{"compound": "In₄Al₃As₆Sb", "space_group": "Cm, monoclinic", "system": "v_In× (site 1 of 4), 42-site supercell, all Δμ = 0 relative to the elemental phases", "method": "PBEsol+D3", "remark": "doubtful: it includes the strain energy of another functional's geometry", "formation enthalpy [eV]": 3.38}
{"compound": "Bi₂CuO₄ (copper bismuth oxide)", "space_group": "I4/mmm, tetragonal", "system": "(100)-oriented surface, 5.9 Å slab", "method": "LDA", "E_vac − EF [eV]": 4.88, "expt.": "Bi2CuO4 (P4/ncc): work function 5.79 eV (film, UPS secondary-electron cutoff)"}
{"compound": "indium manganese gallium fluoride (InMnGaF₆)", "space_group": "P312, trigonal", "system": "(112̄0)-oriented surface, 5.4 Å slab", "method": "PBEsol", "electron affinity [eV]": 2.63}
{"compound": "CsNaPH", "space_group": "P3m1", "method": "r2SCAN+D3(BJ)", "formation energy per atom [eV/atom]": -0.46}